According to r2SCAN, the Ba-Al-Sn compound BaAlSn [P-6m2] has a density of states within about 0.2 eV of the Fermi energy of 0.455 states/eV per atom, a mean Fermi speed of 5.320 10⁵ m/s, a G_Hill of 30.81 GPa, an E_Hill of 73.93 GPa, an elastic modulus C11 of 96.53 GPa and an elastic modulus C12 of 28.83 GPa. At the PBE level, ordered CeCl1.5Br1.5 [Pm] (uniaxially strained by -2.4% along [010]) shows a density of states within about 0.2 eV of the Fermi energy of 1.475 states/eV per atom, a near-E_F spin polarization of 100 %, a highest spin magnetic moment among all atomic sites of 0.986 μB, an elastic strain energy of 0.973 meV atom⁻¹ and an axial stress under uniaxial loading (tensile positive) of -0.631 GPa. According to r2SCAN, bcc molybdenum (under 8 GPa) has a density of states within about 0.2 eV of the Fermi energy of 0.562 states/eV per atom and a mean Fermi speed of 8.539 10⁵ m/s. According to PBE, CoNiB (cobalt nickel boride) [Fmmm] (under 16 GPa) has a density of states within about 0.2 eV of the Fermi energy of 0.744 states/eV per atom, a near-E_F spin polarization of -8.28 % and a highest spin magnetic moment among all atomic sites of 0.504 μB. According to LAK, the Pd-Au-Ag-Sn compound Pd4AuAgSn4 [Pm] ([100]–[010] shear strain: +1.5%) has a density of states within about 0.2 eV of the Fermi energy of 0.303 states/eV per atom. According to PBEsol, RuNbO4 (ruthenium niobium oxide) [Cmmm] (biaxial ε_∥ = +2%, (001) plane) has a density of states within about 0.2 eV of the Fermi energy of 0.574 states/eV per atom, a near-E_F spin polarization of -38.90 %, a highest spin magnetic moment among all atomic sites of 0.559 μB, an elastic strain energy of 1.217 meV atom⁻¹ and an average in-plane normal stress (+ tensile, − compressive) of 1.433 GPa. According to PBE, ZrCu2Cd [Fm-3m] has a density of states within about 0.2 eV of the Fermi energy of 0.354 states/eV per atom, a mean Fermi speed of 5.366 10⁵ m/s, a G_Hill of 50.74 GPa, an E_Hill of 132.7 GPa, an elastic modulus C11 of 154.2 GPa and an elastic modulus C12 of 95.63 GPa. According to PBEsol, TaMoN (tantalum molybdenum nitride) [P4/nmm] has a density of states within about 0.2 eV of the Fermi energy of 0.262 states/eV per atom, a Drude ħω_p (rms average over x, y and z) of 5.668 eV, an intraband plasma frequency ω_p (E ∥ ab) of 6.748 eV, a bare c-axis plasma frequency ω_p,c of 2.307 eV, a bulk resistivity × MFP, directional mean of 12.66 10⁻¹⁶ Ω m² and a product of resistivity and electron mean free path in the ab plane of 9.017 10⁻¹⁶ Ω m². According to r2SCAN, the Re-Ag-In compound Re2AgIn [P4/mmm] has a density of states within about 0.2 eV of the Fermi energy of 1.011 states/eV per atom and a mean Fermi speed of 4.223 10⁵ m/s. At the PBEsol level, Nb2CN [P4/nmm] shows a density of states within about 0.2 eV of the Fermi energy of 0.429 states/eV per atom. According to PBE, ZrNbMn [Imma] (+1.6% uniaxial strain along [001], other dimensions held) has a density of states within about 0.2 eV of the Fermi energy of 0.898 states/eV per atom, a near-E_F spin polarization of 15.38 %, a highest spin magnetic moment among all atomic sites of 0.686 μB, an elastic strain energy of 2.605 meV atom⁻¹ and an axial stress under uniaxial loading (tensile positive) of 3.129 GPa. At the TPSS level, WMoP3Sb [Cm] (on the lattice of WMoP3As) shows a density of states within about 0.2 eV of the Fermi energy of 0.176 states/eV per atom. At the revPBE level, the Ru-Ni compound RuNi [P4/mmm] shows a density of states within about 0.2 eV of the Fermi energy of 1.456 states/eV per atom and a mean Fermi speed of 3.499 10⁵ m/s. According to r2SCAN, Si7C [P-43m] ((001) in-plane biaxial strain of -4.5%, no out-of-plane cell relaxation) has a density of states within about 0.2 eV of the Fermi energy of 0.051 states/eV per atom, an elastic strain energy of 62.62 meV atom⁻¹ and an average in-plane normal stress (+ tensile, − compressive) of -14.31 GPa. At the PBEsol level, Sr2TiIrS6 (strontium titanium iridium sulfide) [I4/m] (under 6 GPa) shows a density of states within about 0.2 eV of the Fermi energy of 0.399 states/eV per atom. At the LAK level, Pt3NiSi4 (platinum nickel silicide) [Pm] (biaxial ε_∥ = +1%, (010) plane) shows a density of states within about 0.2 eV of the Fermi energy of 0.266 states/eV per atom. At the PBE level, Lu2VCrO6 (lutetium vanadium chromium oxide) [P4/mmm] (cell parameters taken from Pr2VCrO6) shows a density of states within about 0.2 eV of the Fermi energy of 0.335 states/eV per atom, a near-E_F spin polarization of 62.18 % and a highest spin magnetic moment among all atomic sites of 2.653 μB. At the MS2 level, Zr2NCl [P-6m2] (biaxial ε_∥ = +2.4%, (0001) plane) shows a density of states within about 0.2 eV of the Fermi energy of 0.436 states/eV per atom and a mean Fermi speed of 3.724 10⁵ m/s. According to PBE, RuCo3Si4 (ruthenium cobalt silicide) [R3] (biaxial ε_∥ = -1%, (0001) plane) has a density of states within about 0.2 eV of the Fermi energy of 0.539 states/eV per atom, a near-E_F spin polarization of -44.89 %, a highest spin magnetic moment among all atomic sites of 0.290 μB, an elastic strain energy of 2.750 meV atom⁻¹ and an average in-plane normal stress (+ tensile, − compressive) of -3.863 GPa. According to r2SCAN, yttrium disilicide [P6/mmm] has a density of states within about 0.2 eV of the Fermi energy of 0.549 states/eV per atom and a mean Fermi speed of 7.431 10⁵ m/s. According to PBEsol, ordered CoNiGe0.5Si1.5 [Pm] (cell parameters taken from Co2Pt2GeSi3) has a density of states within about 0.2 eV of the Fermi energy of 0.391 states/eV per atom. According to LDA, half-Heusler MnPtSb has a density of states within about 0.2 eV of the Fermi energy of 0.248 states/eV per atom, a mean Fermi speed of 8.014 10⁵ m/s, a near-E_F spin polarization of 98.46 % and a highest spin magnetic moment among all atomic sites of 3.678 μB. In experiments on it, the ordered moment is 4.02 μB (for Mn, XMCD sum rules). According to PBEsol, Ba2RuSnO6 (barium ruthenium tin oxide) [Fm-3m] has a density of states within about 0.2 eV of the Fermi energy of 0.449 states/eV per atom, a near-E_F spin polarization of -89.57 % and a highest spin magnetic moment among all atomic sites of 1.400 μB. At the PBE level, L12-ordered AgAu3 (biaxial ε_∥ = +1%, (001) plane) shows a density of states within about 0.2 eV of the Fermi energy of 0.258 states/eV per atom and a mean Fermi speed of 10.11 10⁵ m/s.